First-principles data

DFT-PBE predicts that Co$_8$CN in Fm$\bar{3}$m has a ΔE$_f$ of 0.14 eV/atom.
rev-vdW-DF2 predicts that Sn$_3$PtSe$_8$ in P$\bar{3}$m1 has a lattice parameter a of 3.848 Å, a cell parameter along the c axis of 23.10 Å, a crystal density of 6.633 g/cc, an average nearest-neighbor distance of 2.695 Å, a shortest Se–neighbor distance in the first coordination shell of 2.552 Å and a longest Se–neighbour distance in the first coordination sphere of 2.749 Å.
HSE06@PBE predicts that BaHgGeSe4 in Ama2 has a theoretical direct band gap of 2.220 eV. In the lab, it shows an optical gap of 2.49 eV (at an unstated temperature).
DFT (LDA) predicts that AlGaP2 in P-4m2 (-1.5% uniaxial strain along [110]) (remark: without LO-TO splitting) has an ω$_{max}$(Γ) of 450 cm^-1.
DFT-PBEsol predicts that InGaAl2O6 in R3 has a m$_e$* of 0.29 m_0.
PET-MAD-S 1.6 (machine-learned potential) predicts that ReSTe in F-43m has a ΔE$_f$ of -0.47 eV/atom.
PBE+U predicts that LiFeNO$_4$ in P2$_1$2$_1$2$_1$ has an atomic volume of 9.7 A^3/atom.
MACE-MPA-0+D3(BJ) (machine-learned potential) predicts that BaCaZr$_2$O$_6$ in I$\bar{4}$2m has a lowest zone-center optical phonon frequency (negative if imaginary) of -111.6 cm^-1.